Crystal  Symmetry  System  Method  Remark  Result  lab value
Ta4MoWCo2  P4/mmm  -  WC  -  electronic DOS in a window of about ±0.2 eV centered on the Fermi energy 0.639 states/eV per atom; degree of spin polarisation around E<sub>F</sub> 45.89 %; maximum atom-resolved spin moment 1.067 μ_B  -
osbornite (TiN)  -  -  WC  -  electronic DOS in a window of about ±0.2 eV centered on the Fermi energy 0.422 states/eV per atom; mean Fermi velocity ⟨v<sub>F</sub>⟩ 7.065 10⁵ m/s  -
Pt<sub>2</sub>Si  P6<sub>3</sub>/mmc, No. 194  -  PBE  -  electronic DOS in a window of about ±0.2 eV centered on the Fermi energy 0.397 states/eV per atom  -
AgAl  R-3m  -  PBE  -  electronic DOS in a window of about ±0.2 eV centered on the Fermi energy 0.329 states/eV per atom  -
CsAgF3  I4/mcm  -2.4% biaxial strain in the (100) plane  PBE  -  electronic DOS in a window of about ±0.2 eV centered on the Fermi energy 0.209 states/eV per atom; strain energy 5.545 meV/atom; mean in-plane normal stress in the tension-positive convention -2.024 GPa  -
face-centered cubic Pd  -  -  PBEsol  -  electronic DOS in a window of about ±0.2 eV centered on the Fermi energy 2.138 states/eV per atom; mean Fermi velocity ⟨v<sub>F</sub>⟩ 2.963 10⁵ m/s; arithmetic mean of the Voigt and Reuss shear moduli 52.65 GPa; polycrystalline Young's modulus (Hill) 145.5 GPa; elastic constant C<sub>11</sub> 245.1 GPa; elastic constant C<sub>12</sub> 185.0 GPa  shear modulus = 44.1 GPa (polycrystal, 293 K), Young's modulus = 117 GPa (fcc), C11 = 227 GPa (fcc, 300 K), C12 = 176.1 GPa (fcc)
LaPt<sub>2</sub>GeSi  Pmm2, No. 25  +1.5% biaxial strain in the (100) plane  PBEsol  -  electronic DOS in a window of about ±0.2 eV centered on the Fermi energy 0.547 states/eV per atom; strain energy 6.049 meV/atom; mean in-plane normal stress in the tension-positive convention 3.453 GPa  -
AuAg<sub>2</sub>Sn  Ama2, No. 40  -  PBE  -  electronic DOS in a window of about ±0.2 eV centered on the Fermi energy 0.268 states/eV per atom  -
Ni<sub>4</sub>SiGe<sub>3</sub>  Pm, No. 6  at 6 GPa  LDA  -  electronic DOS in a window of about ±0.2 eV centered on the Fermi energy 0.278 states/eV per atom  -
Hf2MoN3  P-3m1  +1.2% biaxial strain in the (0001) plane  LAK  -  electronic DOS in a window of about ±0.2 eV centered on the Fermi energy 0.454 states/eV per atom  -
Mn<sub>6</sub>Ga<sub>2</sub>CN  P4/mmm, No. 123  -2.25% uniaxial strain along [001]  rSCAN  -  electronic DOS in a window of about ±0.2 eV centered on the Fermi energy 0.588 states/eV per atom; degree of spin polarisation around E<sub>F</sub> -31.67 %; maximum atom-resolved spin moment 2.991 μ_B  -
LaSb<sub>2</sub>As<sub>3</sub>  P-6m2, No. 187  +1.5% biaxial strain in the (10-10) plane, other dimensions held  PBE  -  electronic DOS in a window of about ±0.2 eV centered on the Fermi energy 0.323 states/eV per atom; strain energy 5.135 meV/atom; mean in-plane normal stress in the tension-positive convention 2.046 GPa  -
FeO  P4<sub>2</sub>/mmc, No. 131  -  PBE  not the ground state  electronic DOS in a window of about ±0.2 eV centered on the Fermi energy 0.898 states/eV per atom; mean Fermi velocity ⟨v<sub>F</sub>⟩ 1.745 10⁵ m/s; degree of spin polarisation around E<sub>F</sub> -65.89 %; maximum atom-resolved spin moment 2.086 μ_B  FeO (Fm-3m): ordered moment = 4.03 μB (for Fe, for the composition Fe₀.₉₉O, at 8 K, by neutron diffraction, on a powder)
WMoN<sub>2</sub>  Imm2, No. 44  +3.6% biaxial strain in the (001) plane  PBEsol  -  electronic DOS in a window of about ±0.2 eV centered on the Fermi energy 0.591 states/eV per atom; mean Fermi velocity ⟨v<sub>F</sub>⟩ 5.382 10⁵ m/s  -
Si<sub>3</sub>GePd<sub>2</sub>  F222, No. 22  -  r2SCAN  -  electronic DOS in a window of about ±0.2 eV centered on the Fermi energy 0.370 states/eV per atom  -
VZrS<sub>2</sub>Te<sub>2</sub>  P-6m2, No. 187  -  optB88-vdW  -  electronic DOS in a window of about ±0.2 eV centered on the Fermi energy 0.900 states/eV per atom; degree of spin polarisation around E<sub>F</sub> -26.86 %; maximum atom-resolved spin moment 0.828 μ_B  -
Ag<sub>3</sub>Sn<sub>4</sub>  I4/mmm, No. 139  -  r2SCAN  -  electronic DOS in a window of about ±0.2 eV centered on the Fermi energy 0.384 states/eV per atom  -
antiperovskite Co3SnC  Pm-3m  -1.2% biaxial strain in the (001) plane  PBE  -  electronic DOS in a window of about ±0.2 eV centered on the Fermi energy 0.772 states/eV per atom; degree of spin polarisation around E<sub>F</sub> -19.77 %; maximum atom-resolved spin moment 0.619 μ_B; strain energy 3.982 meV/atom; mean in-plane normal stress in the tension-positive convention -4.814 GPa  -
LaNi2SnPb  I4mm  -  r2SCAN  -  electronic DOS in a window of about ±0.2 eV centered on the Fermi energy 0.753 states/eV per atom  -
Ga5N2P2As  R3m  +2% uniaxial strain along [0001]  r2SCAN  -  electronic DOS in a window of about ±0.2 eV centered on the Fermi energy 0.060 states/eV per atom  -
Sr<sub>2</sub>In<sub>2</sub>AlPb  P3m1, No. 156  +2.4% uniaxial strain along [1-100]  PBE  -  electronic DOS in a window of about ±0.2 eV centered on the Fermi energy 0.539 states/eV per atom; strain energy 1.430 meV/atom; uniaxial stress (tension positive) 0.746 GPa  -
NiRhCo<sub>2</sub>  R-3m, No. 166  -  RPBE  -  electronic DOS in a window of about ±0.2 eV centered on the Fermi energy 1.246 states/eV per atom; mean Fermi velocity ⟨v<sub>F</sub>⟩ 3.039 10⁵ m/s; degree of spin polarisation around E<sub>F</sub> -59.61 %; maximum atom-resolved spin moment 1.802 μ_B  -
TaNb4N5  P-6m2  +2% uniaxial strain along [11-20]  r2SCAN  -  electronic DOS in a window of about ±0.2 eV centered on the Fermi energy 0.065 states/eV per atom; strain energy 6.477 meV/atom; uniaxial stress (tension positive) 10.03 GPa  -
Hf<sub>2</sub>Au  I4/mmm, No. 139  +1.5% biaxial strain in the (001) plane  PBE  -  electronic DOS in a window of about ±0.2 eV centered on the Fermi energy 0.405 states/eV per atom; mean Fermi velocity ⟨v<sub>F</sub>⟩ 4.381 10⁵ m/s; strain energy 4.062 meV/atom; mean in-plane normal stress in the tension-positive convention 2.188 GPa  -